DFT results

Formula; Symmetry; System; Method; Remark; Result; experiment
RhYSi; #189; -; r²SCAN; -; magnetic moment 0.00 μB per atom; -
CrAl3O6; #2; -; r2SCAN+U; -; bulk modulus K 250 GPa; -
Al6Ni3Si; #166; -; r²SCAN; -; volume 14.1 A^3/atom; -
CuPb2Li2B4O10; #15; -; r²SCAN; the magnetic order is undecided; magnetic moment 0.00 μB per atom; -
HgAg2SiTe4; #31; -; r2SCAN+rVV10; -; volume 30.9 A^3/atom; -
MgCa3Si2O8; #15; -; HSE; -; magnetic moment 0.00 μB per atom; -
Co2WCl7; P2/c; element: W; PBEsol+U+V (U and V by linear response); -; maximum atomic moment m_max within PBEsol+U+V 2.69 μ_B; -
GeF2; P21/c; -; r2SCAN+rVV10; -; magnetic moment 0.00 μB per atom; -
γ-Ag3SI; -; -; rev-vdW-DF2; -; volume 23.2 A^3/atom; volume = 23.27 Å³/atom (diffraction)
FeCrO(PO4); C2/c; -; r2SCAN+U; -; "max. AM spin splitting 0.61 eV; avg. altermagnetic splitting ΔE_avg 0.088 eV; energy of the lowest non-altermagnetic order relative to the lowest altermagnetic order 7.9 meV per magnetic atom"; -
OsK2I6; #14; -; r2SCAN+rVV10; -; volume 37.2 A^3/atom; -
Ba2TlSbTe4; #12; -; r2SCAN+rVV10; -; volume 38.0 A^3/atom; -
cubic antiperovskite SnBa3N; -; -; r2SCAN+rVV10; -; magnetic moment 0.00 μB per atom; -
KBe2BO3F2; #155; -; GGA-PBEsol; -; volume 11.9 A^3/atom; volume = 11.78 Å³/atom (diffraction)
Mo2Ta3C4; #164; non-spin-polarized; r²SCAN; -; volume 11.6 A^3/atom; -
P2O5; #8; -; r2SCAN+rVV10; -; enthalpy of formation -2.12 eV atom⁻¹; P4O10 (hexagonal (H form), R3c): formation enthalpy = -713.2 kcal/mol (298 K)